Computed values

| formula | space group | system | observed | functional | remark | result |
|---|---|---|---|---|---|---|
| PdMn2Hf3 | P4/mmm | (101)-oriented surface, 9.0 Å thick layer | - | MS-B86bl | - | DOS near EF (about ±0.2 eV) 0.664 states/eV per atom; spin polarization near the Fermi level -9.33 %; maximum local spin moment 4.128 Bohr magnetons |
| SnPtSe | Pca2_1 | - | - | DFT (r2SCAN) | - | effective mass of electrons 0.16 m0 |
| TaTi7C4 | R3m | - | - | DFT (r2SCAN) | - | lattice parameter a 6.111 Å; lattice constant c 14.93 Å |
| ADP (H6PNO4) | I-42d | antimony dopant on a phosphorus site, site fraction 1/4 | - | DFT (r2SCAN) | - | lattice parameter a 7.448 Å; lattice constant c 7.818 Å; average bond length at the dopant site (4 nearest neighbors) 1.879 Å; ΔV_atom/V_atom 5.604 % |
| Pd2AuAg2In2 | C2/m | (100) surface, 9.1 Å film | - | hybrid DFT (HSE06) | doubtful: it includes the strain energy of another functional's geometry | γ_surf 1.0 J m-2 |
| μ-Ni7Nb6 | - | (10-11)-oriented surface, 12.4 Å thick layer | - | DFT (r2SCAN) | - | γ_surf 2.7 J m-2 |
| Ba2Mg3Al | R-3m | neutral Ba-on-Mg antisite, 24-atom cell, from the pure elements | - | SCAN+rVV10 | doubtful: it includes the strain energy of another functional's geometry | formation energy E_f 0.6 eV |
| CaSrGe | P-62m | - | CaSrGe (Pnma): volume = 30.77 Å³/atom (diffraction) | PET-MAD-S 1.6 (machine-learned potential) | - | volume 31 Å3/atom |
| Sn5AgSb4 | I4/mmm | (100)-oriented surface, 9.0 Å thick layer | - | hybrid DFT (HSE06) | doubtful: it includes the strain energy of another functional's geometry | γ_surf 0.3 J m-2 |
| Ga3Sc2YN6 | C2/m | - | - | DSH | - | calculated widest DOS gap near the Fermi level EF 2.870 eV; calculated ε(lowest unoccupied) − ε(highest occupied) 2.870 eV |
| GaNbHf2 | P4/mmm | - | - | optB88-vdW | - | DOS near EF (about ±0.2 eV) 0.991 states/eV per atom; Fermi-surface average of vF 3.691 10⁵ m/s |
| BaHf3N4 | P63/mmc | - | - | HSEsol | - | DOS near EF (about ±0.4 eV) 0.229 states/eV per atom |